Within PET-OMat-S (machine-learned potential), T′-La2CuO4 is found to have a mean atomic volume of 15 Å^3/atom. When La2CuO4 (Cmce) is measured, the volume is 13.58 Å³/atom (diffraction).

Ti3GeO8 in #65 (biaxial ε∥ = +1.2%, (010) plane) was studied in GFN1-xTB (tight binding), where its mean atomic volume equals 9 Å^3/atom.

Zr5SiN8 in #166 (10 GPa) was studied in PBEsol, where its mean atomic volume equals 12 Å^3/atom.

CuAu-ordered In0.5Ga0.5Sb was studied in PBE, where its mean atomic volume equals 33 Å^3/atom.

AsSb3 in Cm (+0.5% biaxial strain in the (100) plane) was studied in rVV10, where its mean atomic volume equals 31 Å^3/atom.

Within r2SCAN+D3(BJ), beta-GaSe (biaxial ε∥ = -2.25%, (0001) plane) is found to have a mean atomic volume of 24 Å^3/atom. Experimentally, unstrained GaSe (P63/mmc) has a volume of 24.24 Å³/atom (diffraction).

ScAlN2 in P3m1 was studied in PET-OMat-S (machine-learned potential), where its mean atomic volume equals 13 Å^3/atom.

La2Zr2O7 in #227 was studied in PET-OMAD-S (machine-learned potential), where its mean atomic volume equals 14 Å^3/atom. As measured, it has a volume of 14.26 Å³/atom (diffraction).

Within PBE, ZnIn2 in #140 (under uniaxial strain of +0.8% in the [001] direction) is found to have a mean atomic volume of 23 Å^3/atom.

Within PET-OMat-S (machine-learned potential), RuNi3Si8 in #12 (4.5 GPa) is found to have a mean atomic volume of 13 Å^3/atom.

Within rev-vdW-DF2, InN in F-43m is found to have a mean atomic volume of 16 Å^3/atom. Experimentally, InN (P63mc) has a volume of 15.39 Å³/atom (diffraction).

Within PBE, Co2Si in #194 (10 GPa) is found to have a mean atomic volume of 10 Å^3/atom. In experiments on Co2Si (Pnma) at ambient pressure, the volume is 10.89 Å³/atom (diffraction).

Within PBEsol, ScTaInC in #187 is found to have a mean atomic volume of 16 Å^3/atom.

B4N3Sb in #187 was studied in LDA, where its mean atomic volume equals 12 Å^3/atom.

Within PET-OMat-S (machine-learned potential), RuCoNiAl6 in #164 (biaxial ε∥ = +1%, (0001) plane) is found to have a mean atomic volume of 16 Å^3/atom.

Within PBEsol, ordered Hf0.5Zr0.5Se2 in #166 (biaxial ε∥ = +3%, (0001) plane) is found to have a mean atomic volume of 22 Å^3/atom.

Y4Sb2S3 in #215 was studied in LDA, where its mean atomic volume equals 32 Å^3/atom.

Within PBEsol, HfZr2SiN4 in Pmm2 is found to have a mean atomic volume of 11 Å^3/atom.

PbSn in #166 was studied in LDA, where its mean atomic volume equals 28 Å^3/atom.

Within PBE, K5Sr2As3 in #139 is found to have a mean atomic volume of 37 Å^3/atom.

Within LDA, tetrataenite (FeNi) is found to have a mean atomic volume of 10 Å^3/atom. In the lab, it shows a volume of 11.49 Å³/atom (diffraction).

cubic RuTe2 was studied in PET-OMat-S (machine-learned potential), where its mean atomic volume equals 22 Å^3/atom. When it is measured, the volume is 21.75 Å³/atom (diffraction).

beta-Ti3Au in Pm-3n (+2% biaxial strain in the (001) plane) was studied in r2SCAN, where its mean atomic volume equals 17 Å^3/atom. Measurements on unstrained Ti3Au (Pm-3n) find a volume of 16.54 Å³/atom (diffraction).

cubic NbN was studied in revPBE, where its mean atomic volume equals 11 Å^3/atom. Experimentally, it has a volume of 10.57 Å³/atom (diffraction).